PBEsol predicts that SrHfBi2Sb4 in P4/mmm (+2% biaxial strain in the (001) plane) has an average in-plane stress (tensile positive) of 0.852 GPa. PBE predicts that cubic BaSnO3 in Pm-3m (-0.5% uniaxial strain along [001]) has a strain energy E_s of 0.289 meV per atom and a longitudinal stress in uniaxial tension (+) or compression (−) of -1.105 GPa. AM05 gives In3AsSb2 in I-4m2 an E_f of -0.12 eV atom⁻¹. r2SCAN gives ordered Ge0.75Sn0.25 in P-4m2 an E_f of 0.05 eV atom⁻¹. PBE gives Mg3ZnO4 in Cmmm (+2.4% biaxial strain in the (001) plane) a calculated energy gap of 2.83 eV. PBEsol predicts that Li3FeN2 in Ibam (+1% uniaxial strain along [010]) has a net magnetization of 0.13 μB per atom. PBE gives hexagonal CdS an electron effective mass m* of 0.12 m0. Measurements on it find an electron mass of 0.2 m_e (0 K). PBE+D3(BJ) predicts that LuAgPF in R3m (at 8 GPa) has a volume per atom of 15.2 Å3/atom. HSE06 gives Cd2ZnSe3 in I-4m2 a calculated energy gap of 1.77 eV. Measurements on Cd2ZnSe3 (alloy, P63mc) find a band gap of 1.99 eV (295 K, photoluminescence). MACE-MPA-0 (machine-learned potential) predicts that Na6Se5O in P3 (remark: doubtful; without LO-TO splitting) has an ω_max(Γ) of 549 cm^-1. MACE-MPA-0 (machine-learned potential) gives BiO2 in P42/mnm a volume per atom of 15.9 Å3/atom. In experiments on BiO2 (P21/m), the volume is 23.80 Å³/atom (298 K, diffraction). PBEsol gives Hf4Zr3N7 in R-3m (-0.5% uniaxial strain along [0001]) a cell length a of 3.199 angstrom, a c-axis lattice parameter of 54.55 angstrom, a mass density of 11.19 g cm⁻³, an avg. NN distance r_NN of 2.241 angstrom, a shortest Hf–neighbor distance in the first coordination shell of 2.221 angstrom and a largest Hf–ligand distance in the first coordination shell of 2.258 angstrom. PET-OMAD-S (machine-learned potential) predicts that SnGe2N4 in R3m (+2.4% shear strain between [1-100] and [11-20]) has a strain energy E_s of 2.745 meV per atom and a shear stress σ_s of 3.190 GPa. PBEsol gives LiNiGa2 in Fm-3m (on the lattice of LiPtGa2) a lowest optical phonon frequency at Γ (imaginary shown as negative) of 55.79 cm^-1. GLLB-SC predicts that ordered Ba0.5Sr0.5HfO3 in P4/mmm (+2% biaxial strain in the (100) plane) has a calculated minimum direct band gap of 6.744 eV. PBEsol predicts that Au2GaBC2 in P-6m2 has a density of states within about 0.2 eV of the Fermi energy of 0.268 states/eV per atom.